crystal & space group & case & experiment & method & remark & total (electronic + ionic) dielectric constant \\
\hline
Mg5ZnO6 & P2/m & -2.4% uniaxial strain along [001] & - & DFT-PBE & - & 12.0 \\
trigonal GaAl2As3 & No. 156 & +0.8% uniaxial strain parallel to [1-100] & - & DFT-PBEsol & doubtful & 13.1 \\
tetragonal Zn2STe & No. 115 & biaxially strained by -1% in the (001) plane & - & DFT-PBE & doubtful & 11.3 \\
LiI & Fm-3m & -1% biaxial strain in the (001) plane & unstrained LiI (Fm-3m): static permittivity = 16.85 & DFT-PBEsol & - & 13.3 \\
trigonal ScLuO3 & No. 156 & ε_biax = +2.4% in the (0001) plane, all other strains zero & - & DFT-PBEsol & - & 27.2 \\
orthorhombic Al4P3As & No. 38 & - & - & DFT-PBEsol & - & 10.8 \\
cubic La2O3 & Ia-3 & +0.8% biaxial strain in the (111) plane & La2O3 (Ia-3): static permittivity = 17 (film, electrical measurement) & DFT-PBEsol & - & 17.7 \\
trigonal Mg2CdZnO4 & No. 156 & under 3 GPa & - & DFT (LDA) & doubtful & 7.6 \\
trigonal InBN2 & No. 156 & - & - & DFT-PBE & doubtful & 42.8 \\
trigonal ScAlN2 & No. 156 & lattice parameters set to InAlN2 values & - & DFT-PBE & - & 12.4 \\
cubic K2SiF6 & - & ε = +3% along [111], all other strain components zero & - & DFT (r2SCAN) & - & 5.4 \\
hexagonal ZnTe & No. 186 & biaxially strained by -1.5% in the (0001) plane & unstrained ZnTe (F-43m): static permittivity = 10 & DFT-PBEsol & doubtful & 10.8 \\